## ordered Mg₀.₇₅Zn₀.₁₂₅Cd₀.₁₂₅Rh (space group Cmmm, no. 65)
PBEsol results
DOS within ~0.4 eV of EF: 0.866 states/eV per atom

## AgInTe₂ (space group I4̄2d, no. 122), P = 1 GPa
MACE-MPA-0 (machine-learned potential) results
cell volume per atom: 34.2 Å³ per atom
experiment: AgInTe2 (I-42d) at ambient pressure: volume = 33.02 Å³/atom (diffraction)

## Ta₅Cr₄Ni (space group P4/mmm, no. 123)
PET-OMat-S (machine-learned potential) results
lowest zone-center optical phonon frequency (negative if imaginary): 39.43 cm-1

## ordered Ta₀.₅Nb₀.₅SiP (space group Pm, no. 6)
PBEsol results
DOS within ~0.4 eV of EF: 0.450 states/eV per atom
Poisson's ratio (Voigt–Reuss–Hill average): 0.316
polycrystalline P-wave velocity: 5.793 km s⁻¹
transverse sound velocity vt of the polycrystalline aggregate: 3.002 km s⁻¹
elastic-constant Debye temperature TD: 395.1 K

## RbGeCl3 (space group R-3)
PET-OMat-S (machine-learned potential) results
cell volume per atom: 39.0 Å³ per atom
experiment: RbGeCl3 (P21/m): volume = 30.86 Å³/atom (diffraction)

## ScTiCo₂ (space group P4/mmm, no. 123)
HSE06 results
remark: doubtful: it includes the strain energy of another functional's geometry
formation energy per atom: -0.50 eV/atom

## Mg₂Pd₂TeSeO₁₂ (space group C2, no. 5)
PBEsol results
hole effective mass mh* harmonically averaged over directions: 2.522 mₑ
G_VRH: 66.56 GPa
E_VRH: 169.9 GPa
Poisson's ratio (Voigt–Reuss–Hill average): 0.276
polycrystalline P-wave velocity: 6.210 km s⁻¹

## NbIr2 (space group C2/m), on the lattice of CrIr2
r²SCAN results
K0: 545 GPa

## HgVF₆ (space group R3̄, no. 148)
GAM results
net spin moment: 0.12 μB/atom

## Mn₂CrTiS₆ (space group R3, no. 146)
HSE06 results
remark: not the ground state
calculated Eg: 0.00 eV

## laitakarite (Bi4Se3) (space group R-3m)
optB86b-vdW results
calculated Eg: 0.00 eV

## Ga₂Si₂O₇ (space group C2/m, no. 12)
r²SCAN results
cell volume per atom: 10.4 Å³ per atom

## AgLi₂IrH₆ (space group P3̄m1, no. 164)
SevenNet-0 (machine-learned potential) results
G_VRH: 11.46 GPa
E_VRH: 30.51 GPa
C11: 46.23 GPa
C12: 16.71 GPa
C13: 15.22 GPa
C33: 96.30 GPa

## Ta4AuC2Bi (space group P-6m2)
r²SCAN results
DOS within ~0.2 eV of EF: 0.306 states/eV per atom

## ordered Cd₀.₂₅Mg₀.₅Zn₀.₂₅Te (space group Pmm2, no. 25)
HSE06 results
cell volume per atom: 32.8 Å³ per atom

## InNiF₆ (space group R3̄, no. 148), ferromagnetic (101̄1) planes stacked antiferromagnetically
r²SCAN results
remark: doubtful: it includes the strain energy of another functional's geometry
total energy minus that of the run with ferromagnetic starting moments: 23.76 meV per Ni atom

## NdMgPO (space group R3̄m, no. 166), +0.8% equibiaxial strain in (112̄0)
PBEsol results
net spin moment: 0.75 μB/atom

## NbCrTi₄Si₂C₈ (space group Pm, no. 6)
PBEsol results
DOS within ~0.4 eV of EF: 0.358 states/eV per atom
degree of spin polarisation around EF: 17.25 %
maximum local spin moment: 1.109 Bohr magnetons

## In₃AlNAs₃ (space group P3m1, no. 156)
MS-B86bl results
formation energy per atom: -0.05 eV/atom

## MoCr₇ (space group I4/mmm, no. 139), P = 6 GPa
r²SCAN results
C33: 553.7 GPa
C44: 110.4 GPa
Poisson's ratio (Voigt–Reuss–Hill average): 0.300
polycrystalline P-wave velocity: 7.672 km s⁻¹
transverse sound velocity vt of the polycrystalline aggregate: 4.103 km s⁻¹
elastic-constant Debye temperature TD: 601.5 K

## ordered Mg₀.₅Zn₀.₅MoN₂ (space group P3̄m1, no. 164), -3.6% strain applied along the [0001] axis
r²SCAN results
cell volume per atom: 9.6 Å³ per atom

## SrBaBi (space group I4/mmm)
PET-OMat-S (machine-learned potential) results
lowest zone-center optical phonon frequency (negative if imaginary): 37.85 cm-1

## Au2InSn (space group P4/mmm)
r²SCAN results
remark: without LO-TO splitting
highest phonon wavenumber at q = 0 (without LO–TO splitting): 169 cm-1

## Pt₅ZnAl₂ (space group Cmmm, no. 65)
PET-OMat-S (machine-learned potential) results
K0: 196 GPa